Ga₃AgAsPSe₂ (space group P2) (Pmm2 ordering) was studied in M11, where its computed E_g equals 5.57 eV.
SnMg₂Rb₄Si (space group Amm2) was studied in evGW@r2SCAN, where its computed E_g equals 0.70 eV.
Within PBEsol, MoCs₂Br₅I (space group I4mm) is found to have a computed E_g of 0.00 eV.
Experiment gives MgZnO2 (alloy, P63mc) a band gap of 4.5 eV (film). Within LDA, MgZnO2 (space group P3m1) is found to have a computed E_g of 1.65 eV.
Within WC, Pd₂Ir (space group I4/mmm) (using the CoPd₂ cell parameters) is found to have a computed E_g of 0.00 eV.
Within PBEsol, ZnSn₄Te₅ (space group I4/mmm) is found to have a computed E_g of 0.00 eV.
Within PBEsol, Sn₂PdIr₂MnTi₂ (space group P4̄m2) is found to have a computed E_g of 0.00 eV.
Within HSE06, EuFCl (space group P4/nmm) ([001] axis strained uniaxially by +1%) is found to have a computed E_g of 2.62 eV.